Formula & Symmetry & System & Theory & Remark & Result & measured \\
\hline
ordered PbS$_{0.5}$Se$_{0.5}$ & Fmmm & - & DFT (PBEsol) & - & energy of formation -0.5 eV per atom & - \\
SrAg4 & I4/mmm & (100) surface, 4.3 Å film & v2-sregTM & doubtful & density of states within about 0.2 eV of the Fermi level 0.201 states/eV per atom & - \\
PtNb$_{4}$(110) & C2/m & film 13.0 angstroms in thickness & TASK & - & work function 3.7 eV & - \\
ZnSrO$_{2}$ & P3$_{1}$21 & neutral strontium vacancy defect (VSr), 36-atom host supercell & HSE06 hybrid DFT & - & calculated widest gap near the Fermi level 3.281 eV; calculated gap between filled and empty levels 0.094 eV; net spin moment of the cell 2 μB; largest spin moment on one atom 0.397 μB & ZnSrO2 (Pnma): band gap 3.95 eV (nanostructure, optical absorption edge) \\
ordered Rb$_{0.75}$K$_{0.25}$InSbH & R3m & - & PBEsol0 & - & calculated band gap 1.9 eV & - \\
PdAgF4 & - & (100) film, about 11 Å thick ({110} on the underlying tetragonal axes) & HSE03 & doubtful & work function 6.9 eV & - \\
InSc$_{2}$Y$_{3}$N$_{6}$(100) & C2/m & film 5.0 angstroms in thickness & r²SCAN+D3(BJ) & - & work function 3.0 eV & - \\
Co$_{6}$CaAs$_{4}$ & P$\bar{6}$m2 & palladium at the cobalt position (PdCo) (11-fold site), 1-in-18 replacement & r²SCAN+rVV10 & doubtful: the cells may be in different spin or electronic states, so their differences needn't come from the stated change & substitution energy -0.1 eV & - \\
ordered Sn$_{0.125}$Si$_{0.375}$Ge$_{0.5}$ & Pm & phosphorus at the germanium position (PGe) (site 6 of 8), 1-in-16 replacement & r2SCAN meta-GGA & - & lattice constant a 6.942 Å; lattice constant b 4.050 Å; lattice constant c 13.26 Å; mean distance from the doped site to its 4 nearest neighbours 2.450 Å; change in volume per atom -0.354 % & - \\
Cu$_{2}$YSb$_{2}$S$_{2}$O$_{4}$ & I4/mmm & phosphorus at the sulfur position (PS), 1-in-8 replacement & r²SCAN+SOC & - & density of states within about 0.4 eV of the Fermi level 0.264 states/eV per atom & - \\
InNiO3 & Pnma & (001) surface, 7.6 Å film & r2SCAN meta-GGA & - & mean distance to the nearest neighbour 1.939 Å; distance between the film's outermost nuclei 6.759 Å; shortest distance between two atoms 1.856 Å & - \\
In$_{4}$SnMnS$_{8}$ & R3m & neutral indium vacancy defect (VIn) (6-fold site), 28-atom simulation cell, with respect to the elemental phases & PET-OMat-S (machine-learned potential) & not the ground state & defect formation energy 1.8 eV & - \\